Computed values

Task: estimate the vdW-DF2 result for hcp thulium (P6₃/mmc, hexagonal).
Answer: polycrystalline shear modulus G 28.3 GPa, orientation-averaged Young's modulus 70.3 GPa, aggregate Poisson's ratio 0.243, C11 83.4 GPa, C12 28.2 GPa and C13 24.8 GPa
Experiment gives it a shear modulus of 30.4 GPa (hcp, 300 K), a Young's modulus of 73.9 GPa (hcp), a Poisson's ratio of 0.213 (hcp, 300 K), a C11 of 92.5 GPa (ultrasonic velocities at room temperature) and a C12 of 33.5 GPa (ultrasonic velocities at room temperature).

Q: What does B3LYP give for RbCaF3 (Pm-3m)?
A: The polycrystalline shear modulus G is 27.4 GPa, the orientation-averaged Young's modulus is 69.4 GPa, the aggregate Poisson's ratio is 0.266, the C11 is 105 GPa, the C12 is 21.5 GPa and the C13 is 21.5 GPa.
Measurements on it find a shear modulus of 27.28 GPa (cubic perovskite, 298 K, Hill average of measured single-crystal elastic constants, ultrasonic pulse) and a Poisson's ratio of 0.27 (perovskite, 298 K, Hill average of measured single-crystal constants, ultrasonic pulse).

Task: estimate the r2SCAN0 result for spinel tin(IV) nitride.
Answer: polycrystalline shear modulus G 120 GPa, orientation-averaged Young's modulus 302 GPa, aggregate Poisson's ratio 0.264, C11 320 GPa, C12 160 GPa and C13 160 GPa
Measurements on it find a shear modulus of 64 GPa (γ, spinel, nanoindentation).

Q: What does r2SCAN+D3 give for reedmergnerite (NaSi₃BO₈)?
A: The polycrystalline shear modulus G is 51.4 GPa, the orientation-averaged Young's modulus is 127 GPa, the aggregate Poisson's ratio is 0.233, the C11 is 232 GPa, the C12 is 14.1 GPa and the C13 is 52.4 GPa.